First-principles data

With HSE06+D3, we obtain for LaFBrI (R3m) a calculated band gap of 4.08 eV.
With hybrid DFT (HSE06), we obtain for MgS (R3m) a calculated band gap of 4.54 eV.
With evGW0@r2SCAN, we obtain for MgIn2SnAs4 (I-42m) a calculated band gap of 0.93 eV.
With hybrid DFT (HSE06), we obtain for CaF₆Si (Fm3̄m) (on the lattice of CaTiF6) a calculated band gap of 8.97 eV.
With DD-PBE0, we obtain for O₄SrW (I4₁/a) (on the lattice of BaWO4) a calculated band gap of 7.59 eV.
With hybrid DFT (HSE06), we obtain for B₃GaP₄ (Cm) a calculated band gap of 1.14 eV.
With hybrid DFT (HSE06), we obtain for MgAg2GeSe4 (I-4) (+1.6% uniaxial strain along [100]) a calculated band gap of 1.58 eV.
With MN12-SX, we obtain for AlCoIrSc (F4̄3m) (remark: doubtful) a calculated band gap of 0.32 eV.
With DFT (r2SCAN), we obtain for ordered KBaAs₀.₂₅P₀.₇₅ (P4̄3m) a calculated band gap of 1.39 eV.
Calculations on Ge₇Pb (P3m1) with DFT (r2SCAN) yield a calculated band gap of 0.00 eV.
Calculations on BrCs₂F₅KMo (I4mm) with HSEsol yield a calculated band gap of 3.73 eV.
With hybrid DFT (HSE06), we obtain for CuInSSe (Cc) a calculated band gap of 1.07 eV. Experiment gives CuInSSe (alloy, I-42d) a band gap of 1.2 eV.
With vdW-DF2, we obtain for AgTaO3 (R-3c) a calculated band gap of 1.85 eV.
With evGW@r2SCAN, we obtain for Ca2TlInBr5Cl (P1) a calculated band gap of 5.99 eV.
With DFT-LDA, we obtain for Hf₂N₅TaW₂ (P3m1) a calculated band gap of 0.00 eV.
With N12-SX, we obtain for O₆SeTe (R3̄) (+2.4% uniaxial strain along [0001]) a calculated band gap of 2.42 eV.
Calculations on ordered In₀.₂Al₀.₈P₀.₂As₀.₈ (R3m) (+1.5% uniaxial strain along [0001], other dimensions held) with hybrid DFT (HSE06) yield a calculated band gap of 1.47 eV.
Calculations on Ag₂S₄SnZn (I4̄2m) (+1.5% biaxial strain in the (001) plane, other dimensions held) with r2SCAN+rVV10 yield a calculated band gap of 0.59 eV.
Calculations on AlCLa₃ (Pm3̄m) with DFT (r2SCAN) yield a calculated band gap of 0.00 eV.
Calculations on ordered MgHf₀.₅Zr₀.₅Cu₂ (P4/mmm) with HSEsol+SOC yield a calculated band gap of 0.00 eV.
Calculations on infinite-layer CaCuO₂ (+2% biaxial strain in the (100) plane) with PBEsol+DMFT yield a calculated band gap of 0.00 eV. Experiment gives unstrained CaCuO2 (P4/mmm) a band gap of 1.5 eV.
With HISS, we obtain for ordered Ba₂SeBr₀.₅Cl₁.₅ (Cm) (on the lattice of Sr4Se2BrCl3) a calculated band gap of 4.16 eV.
With AM05, we obtain for Bi₂CsF₇ (Cmmm) a calculated band gap of 3.65 eV.
Calculations on Au2CuZn (P4/mmm) with PBEsol+SOC yield a calculated band gap of 0.00 eV.
With HSE06+D3(BJ), we obtain for F₅N₂P (P1) a calculated band gap of 10.36 eV.
Calculations on Al₂AsIn₂N₃ (Cmm2) with HSE12 yield a calculated band gap of 0.18 eV.
With r2SCAN+SOC, we obtain for ordered SnS₀.₂₅Se₀.₇₅ (Pmmm) (remark: doubtful: the gap is so narrow that the bands may be crossed or inverted) a calculated band gap of 0.12 eV. In experiments on SnS0.25Se0.75 (alloy, Pnma), the band gap is 0.99 eV (77 K).
Calculations on hafnon (HfO₄Si) with hybrid DFT (HSE06) yield a calculated band gap of 7.24 eV. Experimentally, HfO4Si (amorphous) has a band gap of 6.0 eV.
Calculations on Ga₂MoTi₃ (P2/m) with DFT (PBEsol) yield a calculated band gap of 0.00 eV.
Calculations on Ba2MgSbO6 (Fm-3m) with DFT (PBEsol) yield a calculated band gap of 0.00 eV.
Calculations on ordered LiTa₀.₅Nb₀.₅O₃ (P1) with DD-r2SCANH yield a calculated band gap of 6.61 eV.
Calculations on ordered Ga₀.₈Al₀.₂N (I4̄m2) (at 8 GPa) with hybrid DFT (HSE06) yield a calculated band gap of 3.70 eV. Experimentally, Ga0.8Al0.2N (alloy, P63mc) has an optical gap of 3.88 eV (film, 298 K, n-type, on sapphire, transmission cut-off near 320 nm, optical transmission).